{"formula": "ordered RuGe0.5Si0.5", "sg": "P21, No. 4", "case": "uniaxially strained by +1.5% along [100]", "xc": "MACE-MPA-0 (machine-learned potential)", "energy relative to the unstrained cell [meV/atom]": 1.546, "uniaxial stress, positive in tension [GPa]": 2.323}
{"formula": "CuGaSiO4", "sg": "Cc, No. 9", "case": "+1% biaxial (001) strain at constant perpendicular cell length", "xc": "DFT-r2SCAN", "mean distance to the nearest neighbour [Å]": 1.695, "shortest distance from Si to its first shell of neighbours [Å]": 1.598, "longest distance from Si to its first shell of neighbours [Å]": 1.695}
{"formula": "rock-salt TiN", "sg": "Fm-3m", "case": "+2.4% biaxial strain in the (111) plane", "xc": "DFT-PBE", "volume [Å³/atom]": 9.9, "experiment": "unstrained TiN (Fm-3m): volume 9.51 Å³/atom (diffraction)"}
{"formula": "LuTaO4", "sg": "Cmmm", "xc": "DFT-PBE", "remark": "doubtful", "hole mass (harmonic mean over directions) [m_e]": 2.248}
{"formula": "wurtzite InAs", "xc": "DFT (LDA)", "remark": "doubtful", "shear modulus (Hill average) [GPa]": 26.19, "Young's modulus (Hill average) [GPa]": 68.51, "elastic constant C11 [GPa]": 96.41, "elastic constant C12 [GPa]": 47.38, "elastic constant C13 [GPa]": 32.69, "elastic constant C33 [GPa]": 116.5, "experiment": "InAs (F-43m): shear modulus 28 GPa, Young's modulus 74 GPa"}
{"formula": "PbSrGe2O6", "sg": "P4/mmm, No. 123", "xc": "WC", "remark": "doubtful: it includes the strain energy of another functional's geometry", "formation energy [eV/atom]": -1.85}
{"formula": "Ga2S3", "sg": "R-3c, No. 167", "xc": "DFT (LDA)", "volume [Å³/atom]": 17.6, "experiment": "Ga2S3 (Cc): volume 21.34 Å³/atom (294 K, diffraction)"}
{"formula": "RuNiSi2", "sg": "P21, No. 4", "case": "+1.6% (100) biaxial strain", "xc": "DFT-PBE", "calculated band gap [eV]": 0.00}